Computed values

crystal & space group & functional & volume [Å³/atom] & measured \\
\hline
rhombohedral ZnTe6O13 & R-3 & r²SCAN & 14.4 & volume = 14.03 Å³/atom (86 K, diffraction) \\
trigonal Mg2CdSeS2 & P3m1 & r²SCAN+rVV10 & 19.2 & - \\
ZnGa2O4 spinel & - & HSE & 10.3 & - \\
AuPb4 & Ccce & r²SCAN & 29.1 & - \\